Calculated properties

[r2SCAN] hexagonal TaMoSe4 (P-6m2), Bi atom occupying a Se lattice site (Bi_{Se}) (next to 3 Ta), 1 in 16 (remark: doubtful: it includes the strain energy of another functional's geometry): substitution energy E_sub = 2.13 eV
[LDA] monoclinic RuCoGeSi (P2_1), (100)-oriented surface, 4.6 Å film (remark: doubtful: it includes the strain energy of another functional's geometry): γ_surf = 2.36 J m-2
[LDA] orthorhombic ruthenium(IV) sulfide (RuS2) (Pnnm), (100)-oriented surface, 11.3 Å film (remark: doubtful: it includes the strain energy of another functional's geometry): γ_surf = 2.19 J m-2
[GFN1-xTB (tight binding)] tetragonal Si3C2Ge (I-4m2), B atom occupying a C lattice site (B_{C}), 1 in 10: density of electronic states g(E) within roughly 0.4 eV on either side of the Fermi level = 0.128 states/eV per atom
[PBE] NiSi2 (Fm-3m), (110) surface, 9.6 Å film: γ_surf = 1.14 J m-2
[PBE] trigonal Cd2SSe (P3m1), (11-20)-oriented surface, 8.4 Å film (remark: doubtful: it includes the strain energy of another functional's geometry): γ_surf = 0.25 J m-2
[LDA] hexagonal WMoS2Se2 (P-6m2), neutral W vacancy (V_{W}), 24-atom cell, from the pure elements (remark: doubtful: it includes the strain energy of another functional's geometry): ΔE_f = 6.50 eV
[PBEsol] hexagonal LaRu3Si2 (P6/mmm): density of electronic states g(E) within roughly 0.4 eV on either side of the Fermi level = 0.844 states/eV per atom
[PBEsol] Gd2O3 (Ia-3): maximum spin magnetic moment on a single atom = 6.786 μB
[PBE+D3(BJ)] monoclinic TiBr2Cl2 (P2): density = 3.399 g/cm3, mean nearest-neighbor separation = 2.338 angstrom, unit cell dimension a = 6.075 angstrom, cell length b = 7.445 angstrom, unit-cell parameter c = 6.238 angstrom, cell angle beta (conventional cell) = 105.3 °
[HSEsol] tetragonal In2AlAs3 (I-4m2), (100)-oriented surface, 6.3 Å film: theoretical lowest direct band-gap energy E_dir = 1.397 eV
[PBEsol] rhombohedral perovskite LaCuO3: volume = 11.3 A^3/atom; vs experiment: volume 11.54 Å³/atom (diffraction)
[SCAN] monoclinic W2MoSi3Ge3 (C2) (remark: doubtful: so small a gap may close between the k-points): theoretical bandgap energy = 0.07 eV
[r2SCAN] trigonal lanthanum yttriate (LaYO3) (P-3m1), Ba atom occupying a La lattice site (Ba_{La}), 1 in 6: total spin magnetic moment of the cell = 1 μB, maximum spin magnetic moment on a single atom = 0.176 μB
[PBE+D3(BJ)] hexagonal indium(II) sulfide (InS) (P6_3/mmc), two-dimensional crystal, 2 layers: theoretical bandgap energy = 1.39 eV; vs experiment: bulk InS (Pnnm): band gap 1.9 eV (single crystal, 300 K, optical measurements)
[HSE06@PBE] orthorhombic antimony(III) sulfide (Sb2S3) (Pnma), two-dimensional crystal, 2 layers (remark: doubtful: the step to a band edge, which was taken from another method's bands, may not hold here): ionization potential (IP) = 5.73 eV
[PBE+D3(BJ)] monoclinic MgZnBr4 (C2/m), two-dimensional crystal, 3 layers: mean nearest-neighbor separation = 2.640 angstrom, thickness t measured between outermost atomic centres = 15.59 angstrom, mean spacing of neighbouring layers = 6.281 angstrom
[WC] monoclinic hafnium titanate (HfTiO4) (C2/m), (100)-oriented surface, 15.0 Å film (remark: doubtful: it includes the strain energy of another functional's geometry): γ_surf = 1.33 J m-2
[PBE] SrCaTi2O6, (100)-oriented film, about 8 Å thick, with Se for the outermost O: conduction band minimum below the vacuum level = 5.76 eV
[rev-vdW-DF2] trigonal Pt5S7Se3 (P3m1), Fe atom occupying a Pt lattice site (Fe_{Pt}) (site 1 of 5), 20% Fe: unit cell dimension a = 3.593 angstrom, unit-cell parameter c = 24.78 angstrom, average nearest-neighbor distance at the 6-coordinate dopant site = 2.378 angstrom, volumetric strain based on volume per atom = -2.081 %
[PBEsol] iron trichloride (FeCl3), two-dimensional crystal (remark: not the ground state): total magnetic moment per atom = 1.25 Bohr magnetons per atom
[TPSS] LaNbO4 (I41/a), (001) surface, 11.7 Å film (remark: doubtful: it includes the strain energy of another functional's geometry): γ_surf = 0.62 J m-2
[PBE] monoclinic GaAlO3: average distance from Al to its 6 nearest neighbors = 1.947 angstrom
[PBE+D3(BJ)] WHfMo2S5Se3 (Pm): average distance from Mo to its 6 nearest neighbors = 2.478 angstrom, average distance from Hf to its 6 nearest neighbors = 2.528 angstrom
[HSE06@PBE] monoclinic YInSi2O7 (C2): theoretical bandgap energy = 5.48 eV
[PBEsol] Si3Ge3N8 (Pm), Sb substituting for Ge (site 1 of 3), 1 in 6: theoretical largest eigenvalue gap in the neighborhood of the Fermi level = 1.677 eV, theoretical E_gap (HOMO-LUMO) = 0.000 eV
[PBEsol] tetragonal carborundum (SiC) (I-4m2), neutral Li in an interstitial position (Li_{i}), under +1% of biaxial strain in the (001) plane, 32-atom cell: theoretical largest eigenvalue gap in the neighborhood of the Fermi level = 1.060 eV, theoretical E_gap (HOMO-LUMO) = 0.000 eV; vs experiment: undoped SiC (6H, P63mc): band gap 3.0 eV (300 K)
[PBEsol] hexagonal AlV (P-6m2): density of electronic states g(E) within roughly 0.2 eV on either side of the Fermi level = 0.687 states/eV per atom
[vdW-DF-C09] trigonal CaZnO2 (P3m1): theoretical largest eigenvalue gap in the neighborhood of the Fermi level = 1.512 eV, theoretical E_gap (HOMO-LUMO) = 1.512 eV
[LDA] rhombohedral NaLiNb2O6 (R3) (remark: doubtful: it includes the strain energy of another functional's geometry): heat of formation = -2.86 eV per atom
[MACE-MPA-0 (machine-learned potential)] cubic tin monophosphide, Ge atom occupying a P lattice site (Ge_{P}), 1 in 16: substitution energy E_sub = 0.41 eV
[PBE] Al4BAs5 (R3m): density = 3.733 g/cm3, mean nearest-neighbor separation = 2.370 angstrom, average distance from Al to its 4 nearest neighbors = 2.456 angstrom